DFT results

Compound, Space group, System, Functional, Remark, Result, measured
TaPt, P4/nmm, -, PET-OMAD-S (machine-learned potential), without LO-TO splitting, ω_max(Γ) 185 cm-1, -
Ag2CdGeSeTe3, Cm, "+2% uniaxial strain along [100], other dimensions held", SG4, without LO-TO splitting, ω_max(Γ) 231 cm-1, -
Mg2PtAg, Fm-3m, -, HSE06, doubtful: it includes the strain energy of another functional's geometry, heat of formation -0.6 eV atom⁻¹, -
AlSb, P63/mmc, -, LDA, -, density of states within about 0.2 eV of the Fermi energy 0.369 states/eV per atom; Fermi-surface average of v_F 7.726 10⁵ m/s, -
ZnCd3STe3, P3m1, -, PBEsol, -, volume per atom 30 Å³ per atom, -
LaScS3, Cmcm, -, DD-RSH-CAM, -, calculated direct band gap 2.126 eV, -
In2AlP2As, P-3m1, -, PET-OMat-S (machine-learned potential), -, lowest optical phonon frequency at Γ (imaginary shown as negative) 62.38 cm-1, -
ordered Hf0.5Zr0.5As0.5P0.5, P-6m2, -, rSCAN, -, calculated VBM–CBM gap 0.0 eV, -
Ag3Au3H4F2, Cm, -, PBEsol, without LO-TO splitting, ω_max(Γ) 1845 cm-1, -
ordered HgS0.8Se0.2, I4/mmm, -, r2SCAN, -, heat of formation -0.1 eV atom⁻¹, -
GaAlBAs3, P3m1, -, SevenNet-0 (machine-learned potential), -, bulk elastic modulus 72 GPa, -
In2Te5, I4/m, -1.5% biaxial strain in the (001) plane, HSE06, without LO-TO splitting, ω_max(Γ) 194 cm-1, -
LaCuNiGe2, I-4m2, on the lattice of LaCuAuGe2, r2SCAN, -, density of states within about 0.2 eV of the Fermi energy 0.496 states/eV per atom; directionally averaged bare plasma frequency 4.660 eV; intraband plasma frequency ω_p (E ∥ ab) 4.265 eV; unscreened plasma frequency along c 5.363 eV; orientationally averaged ρλ figure of merit 14.14 10⁻¹⁶ Ω m²; ρ_0λ within the basal plane 16.41 10⁻¹⁶ Ω m², -
LaZrNi4Ga2, P-6m2, -, PBEsol, without LO-TO splitting, ω_max(Γ) 245 cm-1, -
LuNbSe4, C2/c, -, SevenNet-l3i5 (machine-learned potential), -, polycrystalline shear modulus in the Voigt-Reuss-Hill approximation 17.14 GPa; Hill-averaged Young's modulus 46.79 GPa; isotropic Poisson ratio (VRH) 0.365; longitudinal sound speed in the polycrystalline material 3.491 km s⁻¹; transverse wave speed c_T in a polycrystalline solid 1.611 km s⁻¹; Debye characteristic temperature from elastic data 186.2 K, -
ZrGa2, P6/mmm, +4.5% shear strain between [0001] and [11-20], HSE06, -, calculated VBM–CBM gap 0.0 eV, -
cubic boron arsenide, -, -3% uniaxial strain along [001], AM05, -, calculated direct band gap 2.882 eV, "unstrained BAs (zinc blende, F-43m): smallest direct gap 4.12 eV (300 K, spectroscopic ellipsometry)"
CsKCaH4, I4mm, -, PBEsol, -, bulk elastic modulus 18 GPa, -
Al3PSb2, I-4m2, at 1.5 GPa, r2SCAN, -, "lowest optical phonon frequency at Γ (imaginary shown as negative) 65.81 cm-1; average lattice thermal conductivity at 300 K 33.07 W m-1 K-1; lattice thermal conductivity perpendicular to the c axis at 300 K 36.46 W m-1 K-1; κ_l,avg (300 K, no isotope scattering) 33.75 W m-1 K-1", -
Ag2HgSiS4, I-42m, -, r2SCAN+D3(BJ)-ATM+SOC, -, heat of formation -0.5 eV atom⁻¹, -
Ni2Sn3, P-3m1, on the lattice of Ni2In3, r2SCAN, -, density of states within about 0.2 eV of the Fermi energy 0.473 states/eV per atom; directionally averaged bare plasma frequency 5.566 eV; intraband plasma frequency ω_p (E ∥ ab) 5.325 eV; unscreened plasma frequency along c 6.018 eV; orientationally averaged ρλ figure of merit 11.12 10⁻¹⁶ Ω m²; ρ_0λ within the basal plane 12.21 10⁻¹⁶ Ω m², -
AgSn5, Cmmm, -, r2SCAN, -, heat of formation 0.2 eV atom⁻¹, -
Zr4SnC2Sb, P-6m2, -, PBEsol, -, bulk elastic modulus 141 GPa, -
La2Mn2O3S2, I4/mmm, -, LAK, -, largest local magnetic moment (spin contribution) 4.386 Bohr magnetons, -